## C9H6CrO3 (space group #11), pressurized to 1 GPa
HSE06+D3 results
lattice constant a: 5.868 angstrom
b lattice parameter: 10.68 angstrom
cell parameter along the c axis: 6.379 angstrom
ρ: 1.803 g/cm3
mean NN distance: 1.143 angstrom
minimum first-shell distance around C: 1.078 angstrom
lab value: C9H6CrO3 (P21/m): a = 6.023, b = 10.94, c = 6.517 Å (single crystal, 100 K, single-crystal X-ray diffraction, on the paper's own axes)

## Bi2TeO6 (space group #64), pressurized to 9 GPa
r²SCAN results
lattice constant a: 5.302 angstrom
b lattice parameter: 15.96 angstrom
cell parameter along the c axis: 5.339 angstrom
ρ: 9.433 g/cm3
mean NN distance: 2.045 angstrom
minimum first-shell distance around Te: 1.853 angstrom